Computed values

At the GGA-PBEsol level, Rb2KAsF6 (Fm-3m, No. 225) shows an average volume per atom of 19 A^3/atom.
At the vdW-DF-C09 level, trigonal magnesium antimonide shows an average volume per atom of 26 A^3/atom. When Mg3Sb2 (P-3m1) is measured, the volume is 26.18 Å³/atom (diffraction).
At the PET-MAD-S 1.6+D3(BJ) (machine-learned potential) level, In3Ga3P4Sb2 (Cm, No. 8) shows an enthalpy of formation of -0.3 eV atom⁻¹.
According to PET-OMat-S (machine-learned potential), WFe2Al (I4/mmm, No. 139) (remark: doubtful) has an enthalpy of formation of -0.2 eV atom⁻¹.